Simulation summary

crystal  space group  system  method  remark  result  expt.
Hg1 S2 Zn1 (11-20)  R3m  4.0 Å thick layer  PBE  -  ionization energy 5.81 eV  -
Al2 La1 O6 Sc1  Imm2  neutral antisite scandium on the lanthanum sublattice (ScLa), 40-atom simulation cell  PBEsol  -  computed widest band gap in the vicinity of the Fermi level 3.566 eV; computed ε(lowest unoccupied) − ε(highest occupied) 3.566 eV  -
InGa2Sb2As  P3m1  (11-20) surface, 4.3 Å film  PBEsol  -  ionization energy 4.97 eV  -
Fe1 Ni3 (100)  I4/mmm  5.2 Å thick layer  PW91  -  density of electronic states g(E) within roughly 0.2 eV on either side of the Fermi level 1.163 states/eV per atom; spin polarization around the Fermi energy -70.75 %; maximum local spin moment 3.077 μ_B  -
Mg2 S1 Se1 Te2 Zn2  Pm  -  AM05  -  formation energy per atom -0.71 eV per atom  -
Mo3 Re1 S8  Pmm2  sulfur-site selenium (SeS) (site 1 of 4), 1-in-16 replacement  PET-OMAD-S (machine-learned potential)  doubtful: it includes the strain energy of another functional's geometry  ΔE_sub 0.47 eV  -
Bi1 K2 Nb1 O6  Fm-3m  -  PBEsol  doubtful  reciprocal of the direction-averaged inverse hole effective mass 1.410 m0  -
Al1 In1 Se4 Tl2 (100)  I-42m  12.0 Å thick layer  PBEsol  -  electron affinity (EA) 4.92 eV  -
C2 Nb1 Si1 Ta2  I4mm  niobium-site hafnium (HfNb), 1-in-5 replacement  PET-MAD-S 1.6 (machine-learned potential)  -  ΔE_sub -0.29 eV  -
Ir1 O4 Rh1  Cmmm  -  PBE  -  unit cell dimension a 6.388 angstrom; unit-cell parameter b 6.445 angstrom; c 3.152 angstrom  -
TlInAl2Br8  P-1  -  LDA  doubtful  reciprocal of the direction-averaged inverse hole effective mass 1.102 m0  -
2H-tungsten telluride  -  free-standing 2D crystal, 3L  r2SCAN  -  ionization energy 4.72 eV  -
O4 Pt1 Rh1  Cmmm  -  MACE-MPA-0 (machine-learned potential)  -  formation energy per atom -0.78 eV per atom  -
Mg2CdZnO4  P3m1  neutral Zn interstitial, 32-atom cell, from the pure elements  SevenNet-l3i5 (machine-learned potential)  -  defect formation energy 1.91 eV  -
Al1 B1 Ga1 P3  Pm  -  PBE  -  effective mass of electrons 0.48 m0  -
Au1 O2 Y1  P63/mmc  neutral oxygen-site vacancy (VO), (0001)-oriented, in-plane biaxial strain of -1.5%, supercell size 32 atoms  r2SCAN  -  computed widest band gap in the vicinity of the Fermi level 2.946 eV; computed ε(lowest unoccupied) − ε(highest occupied) 2.946 eV  -
Br1 I1 K1 Rb1  P4/mmm  neutral iodine-site vacancy (VI), 32-atom simulation cell  PBE0  -  cell spin magnetic moment 1 μ_B; maximum local spin moment 0.008 μ_B  -
Al2 As3 In2 P1  Pm  -  r2SCAN  -  volume 24.8 Å³ per atom  -
tantalum metal  -  (001)-oriented slab, ca. 10 Å thick, outermost tantalum exchanged for tungsten  optB86b-vdW  -  density of electronic states g(E) within roughly 0.2 eV on either side of the Fermi level 1.447 states/eV per atom  -
M'-yttrium tantalate  P2/c  neutral hydrogen interstitial defect (H_i), 24-atom simulation cell, with respect to the elemental phases  r2SCAN  doubtful: it includes the strain energy of another functional's geometry  defect formation energy 2.30 eV  -
Al2 Os1 Rh1 (110)  Fm-3m  12.7 Å thick layer  PBEsol  -  workfunction 4.95 eV  -
WMoSe4  Pmma  -  r²SCAN+D3(BJ)  -  computed band gap 0.99 eV  Mo0.5W0.5Se2 (monolayer, P63/mmc): optical gap = 1.57 eV (monolayer, 300 K, photoluminescence)
O5 Ta1 V1  P21/m  free-standing 2D crystal, 2L  PBE+D3(BJ)  -  cleaving energy 0.42 J/m^2  -
B1 Ga1 P2 (11-20)  R3m  3.5 Å thick layer  HSE06@PBE  -  electron affinity (EA) 3.78 eV  -